Calculated properties

r2SCAN run on S (P3_121) finished: volume = 26.9 Å³/atom; vs experiment: S (Fddd): volume 26.15 Å³/atom (293 K, diffraction)
PET-OMat-S (machine-learned potential) run on TlTaS3 (Pnma), +2.25% uniaxial strain along [100] finished: volume = 24.8 Å³/atom; vs experiment: unstrained TlTaS3 (Pnma): volume 22.97 Å³/atom (diffraction)
PET-OMat-S (machine-learned potential) run on Ga2CuAuO4 (P-6m2) finished: volume = 12.0 Å³/atom
MACE-MPA-0 (machine-learned potential) run on Cd2CaP2 (P-3m1), uniaxial strain ∥ [11-20]: +0.8% finished: volume = 23.1 Å³/atom; vs experiment: unstrained Cd2CaP2 (P-3m1): volume 22.28 Å³/atom (diffraction)